DFT results

As measured, BaMgC2O6 (R-3m) has a = 5.022, c = 16.752 Å (X-ray diffraction). As measured, BaMgC2O6 (norsethite) has a density of 3.84 g/cm³ (calculated from X-ray cell). Calculations on norsethite BaMgC<sub>2</sub>O<sub>6</sub> (R-3m) (started as R32) with GGA-PBE yield a D<sub>calc</sub> of 3.723 g/cc, a mean nearest-neighbour distance of 1.542 angstrom, a unit-cell parameter a of 5.079 angstrom, a lattice parameter c of 16.87 angstrom and a shortest Mg nearest-neighbor distance of 2.078 angstrom. Calculations on Cd<sub>3</sub>Be<sub>3</sub>S<sub>5</sub>Se (P3m1) with GGA-PBEsol yield a D<sub>calc</sub> of 4.248 g/cc, a mean nearest-neighbour distance of 2.231 angstrom, a unit-cell parameter a of 3.775 angstrom, a lattice parameter c of 19.12 angstrom and a mean bond length between the Be site and its 4 nearest neighbours of 2.219 angstrom. With GGA-PBE, we obtain for FeNiSi<sub>2</sub>O<sub>6</sub> (R-3) a D<sub>calc</sub> of 4.073 g/cc, a mean nearest-neighbour distance of 1.704 angstrom, a unit-cell parameter a of 5.045 angstrom, a lattice parameter c of 14.80 angstrom and a mean bond length between the Si site and its 3 nearest neighbours of 1.600 angstrom. With GGA-PBEsol, we obtain for SnCSi<sub>2</sub>Te<sub>8</sub> (P3m1) a D<sub>calc</sub> of 3.163 g/cc, a mean nearest-neighbour distance of 2.426 angstrom, a unit-cell parameter a of 7.084 angstrom, a lattice parameter c of 14.59 angstrom and a Te-site bond distance averaged over the first neighbor shell of 2.434 angstrom. Calculations on Ni<sub>2</sub>MnHg (Fm-3m) with GGA-PBEsol yield a D<sub>calc</sub> of 11.62 g/cc, a mean nearest-neighbour distance of 2.586 angstrom, a unit-cell parameter a of 5.973 angstrom and a mean bond length between the Hg site and its 8 nearest neighbours of 2.586 angstrom. As measured, Cu2SnS3 (ZnS type, F-43m) has a density of 4.74 g/cm³ (directly measured, not X-ray). Calculations on Cu<sub>2</sub>SnS<sub>3</sub> (Cm) (Imm2 order) with GGA-PBEsol yield a D<sub>calc</sub> of 4.839 g/cc and a mean nearest-neighbour distance of 2.298 angstrom. Calculations on TiFePtNi (Pmmm) with GGA-PBE yield a D<sub>calc</sub> of 11.23 g/cc, a mean nearest-neighbour distance of 2.633 angstrom, a unit-cell parameter a of 3.712 angstrom, a unit-cell parameter b of 3.736 angstrom, a lattice parameter c of 3.812 angstrom and a mean bond length between the Ti site and its 12 nearest neighbours of 2.654 angstrom. Calculations on NiC<sub>3</sub>P<sub>4</sub> (I-42m) with GGA-PBEsol yield a D<sub>calc</sub> of 4.050 g/cc, a mean nearest-neighbour distance of 1.908 angstrom, a unit-cell parameter a of 4.496 angstrom, a lattice parameter c of 8.870 angstrom and a mean bond length between the C site and its 4 nearest neighbours of 1.918 angstrom. Experimentally, NaNbO3 (R3c) has a = 5.481, c = 13.685 Å (12 K, neutron powder diffraction). Experimentally, NaNbO3 (orthorhombic, Pbcm) has a density of 4.55 g/cm³. With GGA-PBEsol, we obtain for rhombohedral NaNbO<sub>3</sub> (R3c) a D<sub>calc</sub> of 4.567 g/cc, a mean nearest-neighbour distance of 1.998 angstrom, a unit-cell parameter a of 5.489 angstrom, a lattice parameter c of 13.70 angstrom and a shortest Nb nearest-neighbor distance of 1.895 angstrom. With GGA-PBEsol, we obtain for RbLaSn2S6 (P4/mmm) a D<sub>calc</sub> of 4.425 g/cc, a mean nearest-neighbour distance of 2.685 angstrom, a unit-cell parameter a of 4.908 angstrom, a lattice parameter c of 10.19 angstrom and a mean bond length between the Sn site and its 6 nearest neighbours of 2.550 angstrom. Calculations on Ga<sub>4</sub>AsP<sub>3</sub> (P-43m) (+2.4% uniaxial strain along [110]) with GGA-PBE yield a D<sub>calc</sub> of 4.251 g/cc, a mean nearest-neighbour distance of 2.403 angstrom, a minimum first-shell coordination distance d<sub>min</sub> of As of 2.454 angstrom, a longest center-to-vertex distance in the As coordination polyhedron of 2.474 angstrom and a mean lateral strain ε<sub>lat</sub> of -0.512 %. Measurements on RbCdBr3 (NH4CdCl3 type, Pnma) find a density of 4.68 g/cm³. Calculations on RbCdBr<sub>3</sub> (P6<sub>3</sub>mc) with r²SCAN yield a D<sub>calc</sub> of 4.290 g/cc, a mean nearest-neighbour distance of 2.989 angstrom, a unit-cell parameter a of 7.619 angstrom, a lattice parameter c of 6.740 angstrom and a shortest Cd nearest-neighbor distance of 2.784 angstrom. Calculations on Mg2SSe (R3m) with GGA-PBEsol yield a D<sub>calc</sub> of 2.728 g/cc, a mean nearest-neighbour distance of 2.478 angstrom, a unit-cell parameter a of 4.093 angstrom, a lattice parameter c of 20.09 angstrom and a mean bond length between the Mg site and its 4 nearest neighbours of 2.509 angstrom. In the lab, LiOH (P4/nmm) shows a density of 1.45 g/cm³ (298 K). With PBE+D3(BJ), we obtain for LiOH (P21/m) a D<sub>calc</sub> of 1.878 g/cc, a mean nearest-neighbour distance of 1.297 angstrom, a unit-cell parameter a of 2.859 angstrom, a unit-cell parameter b of 3.005 angstrom, a lattice parameter c of 5.049 angstrom and a β angle of the conventional unit cell of 102.4 deg. With rev-vdW-DF2, we obtain for CuBrCl (Imm2) a D<sub>calc</sub> of 3.841 g/cc, a mean nearest-neighbour distance of 2.311 angstrom, a unit-cell parameter a of 3.363 angstrom, a unit-cell parameter b of 3.866 angstrom, a lattice parameter c of 11.89 angstrom and a mean bond length between the Cu site and its 4 nearest neighbours of 2.333 angstrom. When MoC (P-6m2) is measured, the density is 8.774 g/cm³ (WC type, 298 K, theoretical, from lattice constants) and a = 2.9, c = 2.81 Å (simple hexagonal). Calculations on γ-MoC (P-6m2) with GGA-PBEsol yield a D<sub>calc</sub> of 8.841 g/cc, a mean nearest-neighbour distance of 2.179 angstrom, a unit-cell parameter a of 2.890 angstrom, a lattice parameter c of 2.804 angstrom and a mean bond length between the C site and its 6 nearest neighbours of 2.179 angstrom.